Computed values

r²SCAN+rVV10 run on 1T-niobium(IV) selenide (space group P-3m1, No. 164) (remark: metallic, and in good metals electrons carry most of the heat) finished: bulk over shear modulus = 1.48, longitudinal sound speed = 3.64 km/s, transverse sound speed = 2.17 km/s, mean sound speed = 2.40 km/s, Debye temperature = 255 K, minimum lattice thermal conductivity = 0.57 W/(m K) [expt.: NbSe2 (layered hexagonal, P63/mmc): Debye temperature 224 K (single crystal, calorimetric, specific heat)]
r²SCAN+U run on MnTeO₄ (space group P2/c, No. 13) finished: bulk over shear modulus = 2.18, longitudinal sound speed = 6.24 km/s, transverse sound speed = 3.33 km/s, mean sound speed = 3.72 km/s, Debye temperature = 486 K, minimum lattice thermal conductivity = 1.4 W/(m K)